BeCuAgGeSe4 (I-4) / HISS+SOC / calculated smallest direct gap 0.991 eV
InTe (C2/m) / MGGAC / calculated smallest direct gap 1.740 eV; vs measured: InTe (I4/mcm): band gap 0.22 eV (polycrystal, optical absorption)
K2YO6Cl (Fm-3m) / HSE06 / calculated smallest direct gap 2.598 eV
Ga4SiO8 (C2/m) / HISS / calculated smallest direct gap 5.799 eV
Mg3VO4 (P2/c) / HISS / calculated smallest direct gap 4.787 eV / highest spin moment of any atom 2.397 μB
Cs4Cu4Te3Se (Cm), uniaxially strained by -4.5% along [100], zero transverse strain / HSE06 / calculated smallest direct gap 2.524 eV
rock-salt CaSe (Fm-3m), +1.5% uniaxial strain along [111], other dimensions held / LDA / calculated smallest direct gap 2.690 eV; vs measured: unstrained CaSe (Fm-3m): smallest direct gap 4.9 eV (at an unstated temperature)
SeOF2 (P2_1/m) / sX-LDA / calculated smallest direct gap 5.471 eV